Computed values

formula	space group	system	method	remark	top zone-centre optical mode [1/cm]	experimental value
L10 CuNi	P4/mmm	-	LDA	without LO-TO splitting	300	-
zinc-blende AlAs	F-43m	-	MACE-MPA-0 (machine-learned potential)	without LO-TO splitting	330	highest zone-centre phonon 363 cm⁻¹ (zinc blende, Raman)
InBAs2	P-4m2	biaxially strained by +4.5% in the (001) plane, cell otherwise fixed	LDA	without LO-TO splitting	541	-
tetragonal WSi2	I4/mmm	ε_[001] = -1%, uniaxial	PBEsol	without LO-TO splitting	461	WSi2 (I4/mmm): highest zone-centre phonon 450 cm⁻¹ (film, Raman scattering)